Calculated properties

With MACE-MPA-0 (machine-learned potential), we obtain for CaZnSbH (space group R-3m, #166) a bulk elastic modulus of 43 GPa. Experimentally, KOsF6 (R-3) has a volume of 15.14 Å³/atom (diffraction). Calculations on KOsF6 (space group R-3m, #166) with DFT (PBEsol) yield an atomic volume of 15.4 Å³ per atom. With PET-OMat-S (machine-learned potential), we obtain for WRh3Al2 (space group P4/mmm) a polycrystalline shear modulus in the Voigt-Reuss-Hill approximation of 127.4 GPa, a VRH-averaged elastic modulus E of 321.4 GPa, an elastic tensor component C11 of 416.7 GPa, an elastic tensor component C12 of 109.5 GPa, an elastic tensor component C13 of 162.6 GPa and an elastic tensor component C33 of 324.9 GPa. Calculations on Ge-site In (In(Ge)) (5-fold site) in LaCoGe3 (space group I4mm, #107) (1 out of 15) with r2SCAN meta-GGA yield an average DOS within approximately ±0.4 eV of the Fermi level of 0.380 states/eV per atom.